Computed values

Rh2Ni3 in Immm, no. 71 by r2SCAN -> calculated band gap 0.00 eV
VPt3 in Pm-3m, +1% uniaxial strain along [111] by LAK -> volume 15.5 Å³ per atom; vs lab value: unstrained VPt3 (Pm-3m): volume = 14.49 Å³/atom (diffraction)
RhTeS2 in C2/m, no. 12, +2.4% biaxial strain in the (001) plane by N12 -> volume 21.2 Å³ per atom
MgMo2Au3 in P4/mmm, no. 123 by r2SCAN -> density of states within about 0.2 eV of the Fermi level 0.623 states/eV per atom, Drude plasma energy (mean over directions) 5.920 eV, Drude plasma energy (in the basal plane) 6.834 eV, Drude plasma energy (along c) 3.427 eV, resistivity times mean free path, ρλ (mean over directions) 8.918 10⁻¹⁶ Ω m², resistivity times mean free path, ρλ (in the basal plane) 6.710 10⁻¹⁶ Ω m²
Mo4Cu in I4/m, no. 87 by PET-OMat-S (machine-learned potential) -> lowest optical phonon at the zone centre (negative if imaginary) 135.9 cm⁻¹
CdMn2SnO6 in R3, no. 146 by HSE06 -> calculated band gap 2.13 eV
SrAgSi in P63/mmc, no. 194, on the lattice of SrCuSi by PET-OMat-S (machine-learned potential) (remark: without LO-TO splitting) -> highest zone-center phonon 359 cm⁻¹
TiZrC in R-3m by PBEsol -> volume 14.8 Å³ per atom
Ti3S2Se4 in P-3m1, no. 164 by r²SCAN+rVV10 -> lowest optical phonon at the zone centre (negative if imaginary) 24.89 cm⁻¹
Pd2Co3In3 in P-62m, no. 189 by r2SCAN (remark: without LO-TO splitting) -> highest zone-center phonon 273 cm⁻¹
LiVTe2 in P63/mmc, no. 194, -1% biaxial strain in the (0001) plane by PET-OMAD-S (machine-learned potential) -> lowest optical phonon at the zone centre (negative if imaginary) 35.88 cm⁻¹
ordered Cd0.5Hg0.5S in R3m, no. 160, at 3 GPa by HSE06 -> volume 24.6 Å³ per atom
ordered TiS0.25Se1.75 in P3m1, no. 156 by rVV10 -> bulk modulus 39 GPa
Pt5Cu in Cmmm, no. 65 by PBEsol -> formation energy -0.08 eV per atom
ScIrZn2 in I4/mmm, no. 139 by PET-OMAD-S (machine-learned potential) -> volume 14.8 Å³ per atom
Ti3GaC in Pm-3m, no. 221 by r2SCAN -> volume 14.3 Å³ per atom
ordered Mg0.5Zn0.5S in Pna21, no. 33, +1% biaxial strain in the (001) plane by PET-OMat-S (machine-learned potential) -> energy relative to the unstrained cell 1.457 meV/atom, mean in-plane stress, positive in tension 1.076 GPa
Ta4Nb2Mo5W in I4/mmm, no. 139 by PBEsol -> formation energy -0.16 eV per atom
W5TiAl2 in P-4m2, no. 115 by mBEEF -> volume 15.0 Å³ per atom
Sc2TiSe4 in Cmmm, no. 65, on the lattice of Sc2HfSe4 by PBEsol -> density of states within about 0.2 eV of the Fermi level 0.623 states/eV per atom, spin polarisation near the Fermi level 38.70 %, largest spin moment on one atom 0.621 μB
ordered SnS1.5Se0.5 in P-1, no. 2, +1.6% biaxial strain in the (100) plane by rVV10 -> lowest optical phonon at the zone centre (negative if imaginary) 59.98 cm⁻¹
Pb4Cd2SeS3Te2 in Cm by AM05 (remark: doubtful: it includes the strain energy of another functional's geometry) -> formation energy -0.41 eV per atom
ordered Sn0.125Si0.375Ge0.5 in P3m1, no. 156 by LDA (remark: without LO-TO splitting) -> highest zone-center phonon 462 cm⁻¹
GeI2 in P3m1 by GW (G0W0 from PBEsol) -> calculated band gap 2.69 eV; vs lab value: GeI2 (P-3m1): band gap = 2.59 eV (optical measurement)
ZrAlSe in P4/nmm, no. 129 by SevenNet-0 (machine-learned potential) -> shear modulus (Hill average) 29.88 GPa, Young's modulus (Hill average) 80.13 GPa, elastic constant C11 123.5 GPa, elastic constant C12 106.6 GPa, elastic constant C13 52.97 GPa, elastic constant C33 105.6 GPa
MgZn4Se4Te in Cm, no. 8 by HSE06 -> calculated smallest direct gap 2.175 eV
TiSi3C4 in Pmm2, no. 25 by PBEsol -> bulk modulus 205 GPa
SrPdO3 in P63mc, no. 186 by LDA -> calculated smallest direct gap 1.732 eV
Sc2SnGeO7 in Cm, no. 8 by PBEsol -> shear modulus (Hill average) 45.22 GPa, Young's modulus (Hill average) 120.2 GPa, highest zone-centre vibration of the computed cell 932.5 cm⁻¹, Poisson's ratio (Hill average) 0.329, longitudinal speed of sound in a polycrystal 6.304 km/s, transverse speed of sound in a polycrystal 3.181 km/s
CsLi2RhCl6 in R-3, at 6 GPa by HSE06 -> calculated band gap 3.73 eV
AgBC4N4 in P-43m by r2SCAN -> volume 18.9 Å³ per atom
SrNbO2 in R-3m, no. 166 by r2SCAN -> volume 13.2 Å³ per atom